crystal & symmetry & case & functional & remark & largest local spin magnetic moment μ_spin [μ_B] & measured \\
\hline
Cd4MnS4Se (100) & I-4, #82 & film thickness 18.3 Å & HISS & - & 4.540 & - \\
KSe6U2 & Immm, #71 & - & DFT-HSE06 & - & 1.911 & - \\
Ca2CrNbO6 (010) & P2_1/c, #14 & film thickness 8.2 Å & HSE12 & not the ground state & 2.594 & - \\
FeNZr3 & Cmcm, #63 & Co atom occupying a Fe lattice site, 1 out of 6 & DFT-HSE06 & doubtful & 2.740 & - \\
VWO5 & P1 & - & DFT-HSE06 & - & 1.008 & - \\
AuCoO2 (11-20) & R-3m, #166 & film thickness 10.0 Å & r2SCAN+rVV10 & - & 2.633 & - \\
HgMnO3 & R-3, #148 & - & DFT-r2SCAN & - & 2.614 & - \\
Ag2CoCu & Pmm2, #25 & - & DFT-r2SCAN & doubtful: the run may have ended in a false, metastable or unconverged electronic or spin state & 2.061 & - \\
BiCl6CoRb (11-20) & P312, #149 & film thickness 10.0 Å & DFT-HSE06 & - & 2.718 & - \\
VSe & Cmcm & - & TM & - & 2.326 & - \\
MnBiSe2I & C2/m & - & r2SCAN+rVV10 & not the ground state & 4.581 & - \\
MnCu2TeO6 & R3 & - & N12 & - & 0.329 & - \\
triclinic CuO4W & - & - & DFT-r2SCAN & not the ground state & 0.705 & ordered moment 0.67 μB (for Cu) \\
IrMo & - & (110) slab, thickness ≈ 10 Å, indexed as {100} in the underlying cubic cell, Co substituted for the outermost Ir & PBEsol+SOC & doubtful & 0.733 & - \\
tavorite-type FLiNiO4S & - & - & DFT-PBEsol & - & 1.611 & - \\
NiWO4 & P2/c & (110) surface, 10.6 Å film & DFT-r2SCAN & not the ground state & 1.666 & - \\